- zinc gallate spinel: DFT (r2SCAN) lowest optical phonon at the zone centre (negative if imaginary) 133.6 cm⁻¹, mean lattice thermal conductivity at 300 K 24.14 W/(m K), mean lattice thermal conductivity at 300 K with a single isotope of each element 24.54 W/(m K) [experiment: thermal conductivity = 19.46 W/(m K) (polycrystal, 295 K)]
- orthorhombic Li3IrO4 in Cmmm: DFT (LDA) (remark: not the ground state; doubtful) volume 8.6 Å³ per atom